Simulation summary

Q: What does SOGGA11 give for AgPd2Zn [P4/mmm]?
A: The calculated VBM–CBM gap is 0.00 eV.

Task: estimate the DFT (PBEsol) result for Fe2Ge6LaPr [Pmn2_1] (2/2 superlattice).
Answer: mean separation ⟨d⟩ between lanthanum and its 17 closest neighbors 3.269 Å

Q: What does mBEEF give for a two-dimensional structure of boron monoselenide (bilayer, 180° twist, Se above a hollow site)?
A: The CBM depth below vacuum is 2.99 eV.

Q: What does DFT (PBEsol) give for CeSeBr [P4/nmm]?
A: The cell volume per atom is 25.3 A^3/atom.

In experiments on ZnSiP2 (I-42d), the formation enthalpy is -123.9 kJ/mol.
Q: What does BEEF-vdW give for zinc silicon phosphide [R3m] (remark: doubtful: it includes the strain energy of another functional's geometry)?
A: The E_f is -0.19 eV/atom.

Task: estimate the r2SCAN+D3(BJ) result for ordered Ta0.5Nb0.5S2 [R3m] (1/1 superlattice).
Answer: calculated VBM–CBM gap 0.00 eV

Q: What does DFT (PBEsol) give for SrMgPd2Si2 [P-3m1]?
A: The E_f is -0.70 eV/atom.

Task: estimate the r2SCAN+rVV10 result for HfS2Se2Ta [Cm].
Answer: E_f -1.36 eV/atom

In experiments on TiO2 (P42/mnm), the volume is 10.41 Å³/atom (diffraction).
Task: estimate the DFT (PBEsol) result for titanium dioxide-II.
Answer: cell volume per atom 10.2 A^3/atom

Task: estimate the PET-OMat-S (machine-learned potential) result for CdP2Sb2Zn [Pm] (1/1 superlattice).
Answer: E_f 0.17 eV/atom

Task: estimate the rev-vdW-DF2 result for MnSeS [P-3m1] (2 + 2 superlattice).
Answer: magnetic moment per atom 0.88 μB/atom

Task: estimate the HSE06 hybrid DFT result for CaS3Sn2 [P-3m1].
Answer: D_calc 4.230 g/cm³, mean distance to the closest neighbouring atom 2.886 Å, cell length a 4.095 Å, unit-cell parameter c 10.10 Å and mean separation ⟨d⟩ between sulfur and its 6 closest neighbors 2.903 Å